DFT results

crystal; space group; system; functional; electrical resistivity at 300 K [μΩ·cm]; experiment
MoV5; Cmmm; -; r2SCAN; 26.2; -
W3B2; P4/mbm; -; r2SCAN; 21.5; -
Ba2HfTaO6; P4/mmm; -; r2SCAN; 24.4; -
Ti2RhPtGa2; P-6m2; -; r2SCAN; 31.2; -
ScNiSi; P-62m; lattice parameters set to ScNiAl values; r2SCAN; 31.4; -
ordered LaAl1.5Ga0.5; Pmm2; lattice parameters set to La2Al3Si values; r2SCAN; 40.0; -
NbRh4Al5; P4/mmm; lattice parameters set to NbNi4Al5 values; r2SCAN; 8.6; -
ScHf3N2S2; P3m1; -; r2SCAN; 39.9; -
SrMgZnSi2; I-4m2; lattice parameters set to SrAgZnSi2 values; r2SCAN; 37.1; -
LaAuSi; Pmmm; on the lattice of LaZnSi; PBEsol; 40.8; -
Lu4NO3; Pm-3m; on the lattice of Sc4NO3; r2SCAN; 12.4; -
Ni6Cu2C; Fm-3m; lattice parameters set to Ni6Zn2C values; PBEsol; 7.8; -
TiAlSb; P4/nmm; lattice parameters set to TiGaSb values; r2SCAN; 51.1; -
In2AlNSb2; P3m1; -; PBEsol; 108.2; -
TaNi6Cd; P4/mmm; lattice parameters set to TaNi6In values; r2SCAN; 19.1; -
NbW4Mo; P3m1; -; PBEsol; 4.2; -
V2AuC; R3m; -; r2SCAN; 27.3; -
PdAuAgIn; Pmmm; -; r2SCAN; 9.2; -
CaIr2BP; I4mm; -; r2SCAN; 25.7; -
PtCd2; Cmcm; lattice parameters set to PtAg2 values; r2SCAN; 4.9; -
TiW3; P4/mmm; -; PBEsol; 6.2; -
NiMgGe; P4/nmm; -; PBEsol; 15.5; -
Hf2Ge; I4/mcm; -; PBEsol; 21.9; resistivity = 40 μΩ cm (polycrystal, 293 K, four-probe)
CaAg3Ge; P4mm; -; r2SCAN; 27.0; -